First-principles data

tetragonal ZrW2N3 in #139 / PBE / mean atomic volume 10.8 A^3/atom
hexagonal TaNb2C3 in #187 / PBE (remark: doubtful: it includes the strain energy of another functional's geometry) / heat of formation -0.48 eV/atom
rhombohedral InScO3 in #148 / MACE-MPA-0 (machine-learned potential) / lowest zone-centre optic mode frequency (negative when imaginary) 134.1 cm-1
SiO2 in P3221, at 9 GPa / CHGNet 0.3.0 (machine-learned potential) / mean atomic volume 11.0 A^3/atom; vs lab value: SiO2 (P3221) at ambient pressure: volume 12.58 Å³/atom (298 K, diffraction)
tetragonal ordered PbZr0.5Ti0.5O3 in #123, at 9 GPa / r²SCAN (remark: doubtful) / effective mass of electrons 0.78 m0
orthorhombic TiGeSi in #43 / optB88-vdW / mean atomic volume 15.5 A^3/atom
tetragonal LaBiFe2O6 in #123 / PBE+U / total magnetic moment per atom 0.99 μB per atom
hexagonal molybdenum diboride in #194 / PW91 (remark: doubtful: it includes the strain energy of another functional's geometry) / heat of formation -0.43 eV/atom; vs lab value: MoB2 (hexagonal, P6/mmm): formation enthalpy -96.3 kJ/mol, or -0.333 eV/atom (298 K)